First-principles data

trigonal ordered Mg0.5Zn0.5O [#156], +2% biaxial strain in the (0001) plane; HSE06+D3(BJ)-ATM; computed largest energy gap near the Fermi level 3.510 eV; computed occupied-unoccupied gap 3.510 eV; vs lab value: Mg0.5Zn0.5O (alloy): band gap 4.5 eV (film, metastable solid solution)
orthorhombic SiSe2 [#72], neutral Se_{Si} center, 36-atom host supercell; PBE+D3(BJ); computed largest energy gap near the Fermi level 1.319 eV; computed occupied-unoccupied gap 1.319 eV; vs lab value: undoped SiSe2 (phase not stated): band gap 2.4 eV
orthorhombic ordered Sn0.5Si0.5O2 [#65], subjected to +3% equibiaxial strain parallel to (010), a {110} plane of the underlying tetragonal lattice; r2SCAN+D3(BJ); computed largest energy gap near the Fermi level 1.837 eV; computed occupied-unoccupied gap 1.837 eV
monoclinic ordered Ga1.5Al0.5O3 [#8]; r2SCAN; computed largest energy gap near the Fermi level 3.113 eV; computed occupied-unoccupied gap 3.113 eV; vs lab value: Ga1.5Al0.5O3 (alloy, monoclinic beta, C2/m): band gap 5.15 eV (film, XPS energy loss onset)
LiBO2 [P21/c]; HSE06@PBE; computed largest energy gap near the Fermi level 7.450 eV; computed occupied-unoccupied gap 7.450 eV; vs lab value: optical gap 7.56 eV (vacuum-UV transmission cutoff)
rhombohedral ordered Mg0.75Zn0.25O [#166]; HSEsol; computed largest energy gap near the Fermi level 5.080 eV; computed occupied-unoccupied gap 5.080 eV
Bi2O2Se [I4/mmm], neutral Se vacancy, 25-atom cell; PBEsol; computed largest energy gap near the Fermi level 0.477 eV; computed occupied-unoccupied gap 0.000 eV
monoclinic Pb3ZrTi2O9 [#6]; PBEsol; computed largest energy gap near the Fermi level 2.004 eV; computed occupied-unoccupied gap 2.004 eV